Computed values

[MACE-MPA-0+D3(BJ) (machine-learned potential)] AuCl₃ (space group P2₁/c), +3% biaxial strain in the (001) plane: atomic volume = 27.5 Å³ per atom; vs lab value: unstrained AuCl3 (P21/c): volume 26.81 Å³/atom (diffraction)
[MS-PBEl] Pt₄Te (space group P-42₁c), on the lattice of Pt4Se: computed energy gap = 0.00 eV
[r2SCAN+D3(BJ)] C₁₀H₇N₃ (space group P-1), +2.4% biaxial strain in the (010) plane: atomic volume = 10.4 Å³ per atom; vs lab value: unstrained C10H7N3 (P-1): volume 10.36 Å³/atom (114 K, diffraction)
[PBEsol+D3] Cu3Si2GeP6 (space group C2): computed energy gap = 0.00 eV
[GGA-PBEsol] AlGaIn₂N₄ (space group Imm2), -1% biaxial strain in the (001) plane: atomic volume = 13.2 Å³ per atom
[GGA-PBEsol] orthorhombic CrB, +3% shear strain between [001] and [100]: density of states within about 0.2 eV of the Fermi energy = 0.664 states/eV per atom, average electron speed at the Fermi level = 3.411 10⁵ m/s, strain energy per atom = 6.817 meV/atom, τ = 8.943 GPa
[AM05] Sc₂HfLa₆ (space group C2/m): computed energy gap = 0.00 eV
[r²SCAN] Al₄CuCoTi₂ (space group R-3m), -0.5% biaxial strain in the (11-20) plane: density of states within about 0.2 eV of the Fermi energy = 0.740 states/eV per atom, strain energy per atom = 0.272 meV/atom, mean in-plane stress σ∥ (positive = tensile) = -0.661 GPa
[HSE] V₅Nb (space group Cmmm), -1% biaxial strain in the (001) plane: density of states within about 0.2 eV of the Fermi energy = 1.182 states/eV per atom, strain energy per atom = 2.296 meV/atom, mean in-plane stress σ∥ (positive = tensile) = -2.694 GPa
[SevenNet-l3i5 (machine-learned potential)] Pt₇Mn (space group Cmmm), +1.5% biaxial strain in the (001) plane: atomic volume = 15.4 Å³ per atom
[r²SCAN] GaRu₃Ge₂ (space group P6/mmm), P6/mmm order with 30% unlike pairs (remark: doubtful: a label or description may not fit the structure that was computed): total energy with respect to the P6/mmm configuration with 60% unlike-atom pairs = 88.35 meV/atom
[SevenNet-0 (machine-learned potential)] Ni₃Pt₄Co (space group I4/mmm), at 3 GPa: atomic volume = 13.2 Å³ per atom
[DFT-LDA] Ba2IrAu (space group R3m), +1.2% biaxial strain in the (0001) plane: average electron speed at the Fermi level = 2.213 10⁵ m/s, strain energy per atom = 3.609 meV/atom, mean in-plane stress σ∥ (positive = tensile) = 1.392 GPa
[SevenNet-l3i5 (machine-learned potential)] AgMnF₆ (space group R-3): bulk modulus B = 23 GPa
[PET-OMat-S (machine-learned potential)] NbLiS₂ (space group P-6m2): elastic stiffness coefficient c44 = 4.63 GPa, ν_VRH = 0.367
[rVV10] Mo2ReSnS8 (space group Pmm2), Pmm2 order with 0% unlike pairs: density of states within about 0.4 eV of the Fermi energy = 0.140 states/eV per atom, total energy with respect to the Pmm2 configuration with 57% unlike-atom pairs = -69.80 meV/atom
[GGA-PBEsol] Al₂₃Ta₄ (space group P6₃/mmc), on the lattice of V4Al23: frequency of the lowest Γ-point optical mode (negative values denote imaginary frequencies) = 61.36 cm-1
[MACE-MPA-0 (machine-learned potential)] Ca3SO6 (space group R-3) (remark: without LO-TO splitting): highest optical phonon frequency at Γ = 702 cm-1
[HSEsol] laitakarite (Bi₄Se₃) (space group R-3m), -1.2% uniaxial strain along [0001]: computed energy gap = 0.00 eV
[rev-vdW-DF2] Al₄S₄BrClI₂ (space group P1): harmonic mean of the directional hole effective masses = 0.719 mₑ
[GGA-PBEsol] ordered Si₀.₅Ge₀.₅O₂ (space group Cmmm): mass density = 5.286 g/cm^3, average nearest-neighbor distance ⟨dNN⟩ = 1.809 angstrom, unit cell dimension a = 6.062 angstrom, unit cell dimension b = 6.129 angstrom, c lattice constant = 2.785 angstrom, average Si-site bond length (6 nearest neighbors) = 1.799 angstrom
[PBE0] TaK₃SeTe₃ (space group R3m): computed energy gap = 2.70 eV
[GGA-PBEsol] PbGe7SeTe7 (space group Cm), -4.5% uniaxial strain along [100]: atomic volume = 26.5 Å³ per atom
[r2SCAN+D3(BJ)] AlGa₃Se₃S (space group P3m1), at 4.5 GPa: unit cell dimension a = 3.628 angstrom, c lattice constant = 30.20 angstrom, mass density = 4.874 g/cm^3, average nearest-neighbor distance ⟨dNN⟩ = 2.382 angstrom, minimum distance from Ga to its nearest neighbors = 2.329 angstrom, longest center-to-vertex distance in the Ga coordination polyhedron = 2.447 angstrom